Computed values

Calculations on K$_2$Al$_4$SnTe$_8$ (C2) with DFT-r2SCAN yield a V/N of 33.2 A^3/atom. With DFT-r2SCAN, we obtain for TlBa$_2$Hg$_2$V$_3$O$_{12}$ (I4$_1$/acd) a V/N of 15.7 A^3/atom. With r²SCANh, we obtain for AlN (Fm-3m) a V/N of 8.2 A^3/atom. As measured, AlN (P63mc) has a volume of 10.43 Å³/atom (diffraction). With r²SCAN+U, we obtain for Ba$_7$Ca$_2$Mn$_5$O$_{20}$ (Amm2) a V/N of 14.8 A^3/atom. With r²SCAN+U, we obtain for tenorite (CuO) a V/N of 10.7 A^3/atom. Measurements on CuO (C2/c) find a volume of 10.13 Å³/atom (diffraction). Calculations on NaGa$_3$N$_3$H (Cmc2$_1$) with DFT-HSE06 yield a V/N of 11.9 A^3/atom. With DFT-r2SCAN, we obtain for Sr2PtAs2 (Immm) a V/N of 24.9 A^3/atom. With r²SCAN+rVV10, we obtain for TeSe2 (P-1) a V/N of 28.4 A^3/atom. Calculations on AgTeO$_3$ (P2$_1$/m) with DFT-r2SCAN yield a V/N of 13.8 A^3/atom. With DFT-r2SCAN, we obtain for K$_3$NiH$_4$Br (P4/nmm) a V/N of 20.1 A^3/atom. Calculations on AcPb$_3$ (Cmcm) with DFT-r2SCAN yield a V/N of 34.2 A^3/atom. Calculations on Cu$_2$MgO$_4$ (P2/m) with r²SCAN+U yield a V/N of 12.4 A^3/atom. With r²SCAN+rVV10, we obtain for Cu$_2$Hg$_2$Cd$_2$In$_2$SnS$_9$ (P1) a V/N of 23.5 A^3/atom. With BEEF-vdW, we obtain for ScPtAl (Cmcm) a V/N of 17.8 A^3/atom. With DFT-r2SCAN, we obtain for Li$_4$Ti$_4$O$_7$N (Pmm2) a V/N of 8.8 A^3/atom. Calculations on Ag2HgAl2 (I4/mmm) with r²SCAN+rVV10 yield a V/N of 17.5 A^3/atom.